| Crystal | Symmetry | Case | Method | Calculated VBM–CBM gap [eV] | lab value |
|---|---|---|---|---|---|
| CuPt-ordered GaP0.5As0.5(11-20) slab | R3m | 4.0 Å slab | r2SCAN | 2.16 | bulk GaP0.5As0.5 (alloy, F-43m): band gap 2.05 eV |
| ordered Sn0.5Ge0.5O2(001) slab | P21/c | 4.9 Å slab | HSE06@PBE | 2.51 | - |
| pyrite-type RuSe2(001) slab | - | 11.9 Å slab | PBEsol | 0.46 | bulk RuSe2 (Pa-3): band gap 0.9 eV |
| Bi2Sb2SeTe5 | Pm | two-dimensional structure, number of layers: 1 | PBE+D3(BJ) | 0.84 | - |
| SnGeSc2Sb2S8 | C222 | - | HSEsol | 0.42 | - |
| beta-Sn | I41/amd | (001) surface, 8.7 Å film | LDA (VWN) | 0.00 | bulk Sn (I41/amd): band gap 0 eV (a metal, no gap) |
| Pb2CGe(10-10) slab | P63mc | 10.7 Å slab | PBE | 0.00 | - |
| HfWO4 | Pc | - | PBE | 0.00 | - |
| AgIn2 | - | (101) thin film, ~9 Å thick, outermost In replaced by Au | revPBE+SOC | 0.00 | - |
| GaBP2 | P3m1 | - | PBE+D4 | 0.34 | - |
| InAl5 | C2/m | - | BLYP | 0.00 | - |
| Pt4Ni2Si3 | Amm2 | - | PBE | 0.00 | - |